{"compound": "Si2O3S", "space_group": "C2", "method": "hybrid DFT (HSE06)", "calculated least direct gap [eV]": 6.06}
{"compound": "post-perovskite PtCaO3", "method": "hybrid DFT (HSE06)", "calculated least direct gap [eV]": 3.26, "density [g/cm³]": 8.29, "energy above competing phases [meV/atom]": 7}
{"compound": "Ag4NaF5", "space_group": "I4/m", "method": "hybrid DFT (HSE06)", "calculated least direct gap [eV]": 1.89}
{"compound": "antifluorite Li2Po", "method": "hybrid DFT (HSE06)", "calculated least direct gap [eV]": 2.69}
{"compound": "ilmenite-type MgGeO3", "space_group": "R-3", "method": "hybrid DFT (HSE06)", "calculated least direct gap [eV]": 6.08, "experimental value": "MgGeO3 (Pbca): optical gap 5.68 eV (polycrystal, 295 K, diffuse reflectance)"}
{"compound": "TaNa3S4", "space_group": "P-43n", "method": "hybrid DFT (HSE06)", "calculated least direct gap [eV]": 3.46}
{"compound": "Cr2F5", "space_group": "P-1", "method": "DFT-PBE", "calculated least direct gap [eV]": 1.28}
{"compound": "TiCs2Te3", "space_group": "Cmcm", "method": "hybrid DFT (HSE06)", "calculated least direct gap [eV]": 1.17}
{"compound": "Sn2InK", "space_group": "I-42d", "method": "hybrid DFT (HSE06)", "calculated least direct gap [eV]": 0.80}
{"compound": "Ba2SeI2", "space_group": "R-3m", "method": "hybrid DFT (HSE06)", "calculated least direct gap [eV]": 3.89}
{"compound": "Ba2AcBiO6", "space_group": "Fm-3m", "method": "r2SCANh", "calculated least direct gap [eV]": 4.08, "density [g/cm³]": 7.48, "energy above competing phases [meV/atom]": 50}
{"compound": "GaYBa2Te5", "space_group": "Ima2", "method": "hybrid DFT (HSE06)", "calculated least direct gap [eV]": 1.94, "experimental value": "GaYBa2Te5 (Cmc21): band gap 1.08 eV (powder, diffuse reflectance)"}
{"compound": "RuSi4P4", "space_group": "P21", "method": "hybrid DFT (HSE06)", "calculated least direct gap [eV]": 1.88}
{"compound": "TlClO2", "space_group": "P-421m", "method": "hybrid DFT (HSE06)", "calculated least direct gap [eV]": 3.49}
{"compound": "TlBrF2", "space_group": "C2/m", "method": "hybrid DFT (HSE06)", "calculated least direct gap [eV]": 2.55}
{"compound": "WKF7", "space_group": "R3", "method": "hybrid DFT (HSE06)", "calculated least direct gap [eV]": 6.43}